Calculated properties

## Sc-Co-Zn compound Sc$_2$CoZn (P4/mmm, #123), (001) surface
DFT (r2SCAN) results
specific surface energy: 1.46 J/m²

## calcium hexafluoroplumbate (CaPbF$_6$) (Fm$\bar{3}$m, #225)
DFT (r2SCAN) results
bulk modulus K: 57 GPa

## InAsSe (Pnma, #62)
r²SCAN+rVV10 results
net magnetization: 0.00 Bohr magnetons per atom

## AlCdSbTe (Pmm2, #25)
DFT (r2SCAN) results
volumetric mass density: 5.01 g/cc
cohesive energy (E$_{coh}$): 2.72 eV atom⁻¹

## barium strontium oxide BaSr$_2$O$_3$ (Immm, #71)
DFT (r2SCAN) results
theoretical energy gap: 2.88 eV

## antimony selenobromide (SbSeBr) (Pnma, #62), (102) surface
r²SCAN+rVV10 results
specific surface energy: 0.25 J/m²

## Ni7(TeO3)6Cl2 (R-3)
derived from the RPA on the spins' coupling (on r²SCAN+U's orbitals) results
remark: too small to rank the orders
ΔE$_{RPA}$ = E(FM) − E(lowest antiparallel order): 1.7 meV per magnetic atom

## K2PtCl6-type rubidium hexachlorotellurate
r²SCAN+rVV10 results
shear modulus of elasticity: 10 GPa
modulus of elasticity in tension: 24 GPa

## barium chromium oxide Ba$_3$CrO$_5$ (I4/mcm, #140)
r²SCAN+U results
net magnetization: 0.00 Bohr magnetons per atom

## silver mercury gallium sulfide AgHg$_2$GaS$_4$ (I$\bar{4}$2m, #121)
DFT (r2SCAN) results
first-stage gravimetric sulfur release capacity: 9.1 %

## fluorite-type niobium dihydride (Fm$\bar{3}$m, #225)
DFT (r2SCAN) results
average H$_2$ desorption energy for complete release: 0.81 eV per molecule
theoretical weight loss on complete H$_2$ release: 2.12 %

## rubidium trisulfide (Rb$_2$S$_3$) (Cmc2$_1$, #36), (110) surface
r²SCAN+rVV10 results
specific surface energy: 0.27 J/m²

## Y4ZrN5 (I4/m)
DFT (r2SCAN) results
volume per atom: 14.0 Å^3/atom

## Sr-Ni-Rh compound Sr$_2$NiRh (R3m, #160)
DFT (r2SCAN) results
formation enthalpy: -0.19 eV atom⁻¹

## gallium selenide GaSe$_2$ (P$\bar{1}$, #2), (001) surface
r²SCAN+rVV10 results
specific surface energy: 0.32 J/m²

## gadolinium titanate (Gd$_2$Ti$_2$O$_7$) (Fd$\bar{3}$m, #227)
DFT (r2SCAN) results
formation enthalpy: -3.59 eV atom⁻¹
observed: formation enthalpy = -3823 kJ/mol (high-temperature oxide melt solution calorimetry)

## defect chalcopyrite zinc gallium selenide
G0W0 with spin-orbit coupling results
theoretical energy gap: 2.77 eV
observed: band gap = 2.2 eV (defect chalcopyrite, 298 K, approximate)

## C6H14N4 (C2/c), (001) surface
r²SCAN+rVV10 results
specific surface energy: 0.20 J/m²

## Sb4SiSe8 (F-43m)
HSE06, with r²SCAN's spin-orbit correction results
theoretical bandgap of the PV cell absorber: 0.97 eV

## BaBe2(PO4)2 (P-3m1)
DFT (r2SCAN) results
volume per atom: 12.7 Å^3/atom

## sodium strontium tantalum oxide NaSr$_2$Ta$_3$O$_9$ (P$\bar{3}$m1, #164)
DFT (r2SCAN) results
formation enthalpy: -3.07 eV atom⁻¹

## tantalum manganese germanide TaMnGe (P$\bar{6}$2m, #189)
DFT (r2SCAN) results
bulk modulus K: 161 GPa

## Y-Fe compound YFe$_3$ (R$\bar{3}$m, #166)
DFT (r2SCAN) results
formation enthalpy: 0.01 eV atom⁻¹

## rock-salt KBr (Fm-3m)
r²SCAN+rVV10 results
net magnetization: 0.00 Bohr magnetons per atom

## Ho-Cd compound HoCd$_4$ (Imma, #74), (001) surface
DFT (r2SCAN) results
specific surface energy: 0.81 J/m²

## Mg-Mn-Sn compound MgMn$_6$Sn$_6$ (P6/mmm, #191)
DFT (r2SCAN) results
shear modulus of elasticity: 43 GPa
modulus of elasticity in tension: 105 GPa

## silver magnesium gallium selenide AgMg$_2$GaSe$_4$ (I$\bar{4}$2m, #121)
r²SCAN+rVV10 results
volumetric mass density: 4.46 g/cc
E$_{compound}$ − E$_{competing}$ phases: 17 meV atom⁻¹
cohesive energy (E$_{coh}$): 3.56 eV atom⁻¹

## yttrium sulfide Y$_5$S$_7$ (C2/m, #12)
DFT (r2SCAN) results
volume per atom: 22.9 Å^3/atom

## YB$_2$C$_2$ (P4/mbm, #127)
DFT (r2SCAN) results
volumetric mass density: 4.38 g/cc
cohesive energy (E$_{coh}$): 6.87 eV atom⁻¹
total DOS at the Fermi energy: 0.182 per eV per atom

## manganese cobalt germanide Mn$_6$Co$_5$Ge (Pmmm, #47)
DFT (r2SCAN) results
volume per atom: 12.0 Å^3/atom

## LaCoGeN (P4/nmm)
DFT (r2SCAN) results
volumetric mass density: 7.45 g/cc
E$_{compound}$ − E$_{competing}$ phases: -45 meV atom⁻¹
cohesive energy (E$_{coh}$): 5.19 eV atom⁻¹
total DOS at the Fermi energy: 0.42 per eV per atom

## Co-Ni-Ga compound CoNiGa$_2$ (P4/mmm, #123)
DFT (r2SCAN) results
formation enthalpy: -0.28 eV atom⁻¹